Calculated properties

Q: What does r²SCAN give for Pd₈AuBi₂ (C2/m, No. 12)?
A: The electrons per atom (filled shells, Bi 6p) is 3.0 and the band centre from the Fermi level (filled shells, Bi 6p) is -4.14 eV.

Task: estimate the r²SCAN result for InF₃ (R-3c, No. 167).
Answer: bulk modulus 20 GPa

Task: estimate the r²SCAN result for SrLuCuSe₃ (Cmcm, No. 63).
Answer: field gradient Vzz (Sr) 1.93 ×10²¹ V/m², field gradient's asymmetry (Sr) 0.90, quadrupole coupling size (Sr) 14.2 MHz, highest NQR line (Sr) 2.21 MHz, field gradient Vzz (Lu) 2.19 ×10²¹ V/m² and field gradient's asymmetry (Lu) 0.56

Q: What does r2SCAN+rVV10 give for BiSbTe3 (P21/m)?
A: The elastic constant (C44) is 17.6 GPa, the elastic constant (C55) is 11.4 GPa, the elastic constant (C66) is 11.2 GPa, the elastic constant (C15) is 0.4 GPa, the elastic constant (C25) is 0.9 GPa and the elastic constant (C35) is 4.8 GPa.

Q: What does r2SCAN+rVV10 give for C₈H₁₀Cl₂O₄Pb₂ (P2₁/c, No. 14)?
A: The volume is 10.9 Å³/atom.
Measurements on it find a volume of 11.29 Å³/atom (296 K, diffraction).

Q: What does r2SCAN+rVV10 give for Rb₃Cl₂F (Immm, No. 71)?
A: The nearest neighbours (Rb–F) is 2.86 Å and the nearest neighbours (Rb–Cl) is 3.18 Å.

Q: What does r2SCAN + SOC give for CoSc7Br12 (R-3)?
A: The r2SCAN gap with the coupling is 0.22 eV.

Q: What does r²SCAN give for Pt5HgP (P4/mmm)?
A: The states at the Fermi level is 0.39 per eV per atom.

Q: What does r2SCAN+rVV10 give for Rb₂CaUSe₄ (P2/m, No. 10)?
A: The electron density of states mass is 3.2 m_e, the effective density of conduction states at 300 K is 1.4e+20 per cm³, the distance to the next conduction band of its spin is 0.18 eV, the distance to the conduction bottom of the other spin is 0.94 eV, the hole mass is 1.7 m_e and the hole density of states mass is 2.3 m_e.

Q: What does r²SCAN give for Ba₃Yb₂MoO₉ (P-3m1, No. 164)?
A: The hole mass (in the ab plane) is 8.0 m_e and the hole mass (along c) is 19 m_e.

Task: estimate the r²SCAN result for Cu₅S₄ (I-42m, No. 121).
Answer: states at the Fermi level per eV per atom of its element (Cu 3d) 0.52 and states at the Fermi level per eV per atom of its element (S 3p) 0.75

Q: What does r²SCAN give for TiV₆Fe₂ (C2/m, No. 12)?
A: The volume is 12.9 Å³/atom.